First-principles data

| compound | symmetry | system | experimental value | theory | remark | result |
|---|---|---|---|---|---|---|
| FeTaO4 | P21/c | +1.2% uniaxial strain along [100] | - | PBE | - | net magnetic moment μ 0.0 μB per atom |
| trigonal Sn2TiS3Se3 | P3m1, no. 156 | under biaxial strain of -0.8% in the (0001) plane | - | vdW-DF | - | volume per atom 26 Å³ per atom |
| tetragonal PtCo3Fe4 | P4/mmm, no. 123 | - | - | EAM (force field) | - | wavenumber of the lowest-lying optical phonon at the Brillouin zone centre (negative if imaginary) 82.36 cm^-1 |
| GaTe | - | sheet, +0.75% biaxial strain in its plane | - | WC | - | electron band mass 0.28 m_e |
| t-Te | - | under biaxial strain of +1.5% in the (10-10) plane | unstrained Te (P3121): volume 33.94 Å³/atom (diffraction) | r²SCAN+rVV10 | - | volume per atom 35 Å³ per atom |
| rhombohedral WSSe | R3m, no. 160 | 3 GPa | - | vdW-DF-cx | - | volume per atom 18 Å³ per atom |
| wurtzite CdO | - | under biaxial strain of +1% in the (11-20) plane | unstrained CdO (Fm-3m): volume 12.95 Å³/atom (diffraction) | PET-OMat-S (machine-learned potential) | - | volume per atom 17 Å³ per atom |
| trigonal ordered MoS1.5Se0.5 | P3m1, no. 156 | - | - | PBE+D3(BJ) | - | volume per atom 18 Å³ per atom |
| orthorhombic Sn2Ag3Au3 | Pmm2, no. 25 | 2.5 GPa | - | LDA | - | density of states within about 0.2 eV of the Fermi energy 0.306 states/eV per atom |
| orthorhombic InSc2YN4 | Pmm2, no. 25 | +2% biaxial strain parallel to (001), zero out-of-plane strain | - | WC | - | calculated smallest valence-to-conduction band gap at the same k-point 0.652 eV |
| orthorhombic VNb3O8 | Cmmm, no. 65 | - | - | PBEsol | not the ground state; doubtful | E_f -2.6 eV/atom |
| monoclinic ReMo3S5Se3 | Cm, no. 8 | under biaxial strain of +2.4% in the (100) plane | - | PBE+D3(BJ) | doubtful | density of states within about 0.4 eV of the Fermi energy 0.277 states/eV per atom |
| rhombohedral Zn3Pb2S4Se | R3m, no. 160 | - | - | r2SCAN | - | electron band mass 0.96 m_e |
| trigonal Be2CaCS | P3m1, no. 156 | under biaxial strain of +1.2% in the (0001) plane | - | PBE | - | lattice constant a 3.473 Å; c 6.320 Å; theoretical density 2.570 g/cc; average nearest-neighbour interatomic distance 2.042 Å; min. Ca–1NN distance 2.496 Å; longest Ca bond length in the first coordination shell 2.946 Å |
| cubic CdKF3 | Pm-3m, no. 221 | 3 GPa | CdKF3 (Pnma) at ambient pressure: volume 16.13 Å³/atom (diffraction) | LDA | - | volume per atom 15 Å³ per atom |
| GaAlSb2 | F-43m | - | - | PET-OMat-S (machine-learned potential) | - | incompressibility 48 GPa |
| tetragonal Au2Mn | I4/mmm, no. 139 | - | - | PBEsol | - | wavenumber of the lowest-lying optical phonon at the Brillouin zone centre (negative if imaginary) 115.5 cm^-1 |
| Cd3GaN | Pm-3m | - | - | WC | - | calculated energy band gap 0.0 eV |
| alpha-quartz SiO2 | P3221 | +1.2% uniaxial strain along [0001] | unstrained SiO2 (P3121): volume 12.56 Å³/atom (diffraction) | PBEsol | - | volume per atom 13 Å³ per atom |
| cubic HgCu3C | Pm-3m, no. 221 | under biaxial strain of +2.4% in the (001) plane | - | PBE | - | theoretical density 10.10 g/cc; average nearest-neighbour interatomic distance 2.177 Å; min. Cu–1NN distance 1.968 Å; longest Cu bond length in the first coordination shell 2.052 Å; perpendicular strain ε_⊥ along the (001) normal -1.835 % |
| cubic ZrOS | - | uniaxial strain ∥ [111]: +0.75% | unstrained ZrOS (P213): a = 5.696 Å; unstrained ZrOS (cubic, P213): density 4.87 g/cm³ | PBE | - | lattice constant a 5.754 Å; theoretical density 4.855 g/cc; average nearest-neighbour interatomic distance 2.262 Å; min. O–1NN distance 2.096 Å; longest O bond length in the first coordination shell 2.105 Å; mean lateral strain ε_lat -0.238 % |
| cubic ordered CoHg0.5Cd0.5 | Fm-3m, no. 225 | - | - | PBE | not the ground state | calculated energy band gap 0.0 eV |
| HfSe3 | - | ultrathin sheet | - | HSE06 | - | ionization potential 5.7 eV |
| Al4TeSeS2 | P3m1 | +1.5% biaxial strain in the (0001) plane, other dimensions held | - | HSE06 | - | calculated energy band gap 1.3 eV |
| gamma-TiH | P42/mmc | at 5 GPa | - | RPBE | - | density of states within about 0.2 eV of the Fermi energy 0.535 states/eV per atom; mean carrier speed at the Fermi energy 2.652 10⁵ m/s |
| PtNi3GeSi3 | Pm | +2.4% biaxial strain in the (010) plane | - | PBEsol | - | calculated energy band gap 0.0 eV |
| cubic AlLaO3 | - | under biaxial strain of +1.5% in the (110) plane | - | SCAN | - | strain energy E_s 6.601 meV per atom; average in-plane stress (σ_xx + σ_yy)/2 (tensile > 0) 6.692 GPa |
| wurtzite AlSb | - | - | AlSb (F-43m): volume 28.86 Å³/atom (diffraction) | PBEsol | doubtful | volume per atom 29 Å³ per atom |
| Fe2CoPt | Amm2 | +3% uniaxial strain along [001] | - | PBE | - | density of states within about 0.4 eV of the Fermi energy 0.982 states/eV per atom; spin polarisation of the electronic states near the Fermi level -56.65 %; largest local spin magnetic moment μ_spin 2.880 μ_B; strain energy E_s 1.794 meV per atom; applied uniaxial stress (σ > 0 for tension) 1.371 GPa |
| chalcopyrite BeGeP2 | - | uniaxial strain ∥ [001]: +1.5% | - | RPBE | - | calculated smallest valence-to-conduction band gap at the same k-point 1.426 eV |
| tetragonal SnPbLi2Te4 | I-4, no. 82 | - | - | PBEsol | - | E_f -0.4 eV/atom |
| tetragonal TaAlO4 | I4_1/a, no. 88 | - | TaAlO4 (alumotantite, Pbcn): density 7.47 g/cm³ | PBE | - | theoretical density 7.651 g/cc; average nearest-neighbour interatomic distance 1.834 Å; lattice constant a 4.804 Å; c 10.23 Å; shortest interatomic distance involving Al 1.797 Å |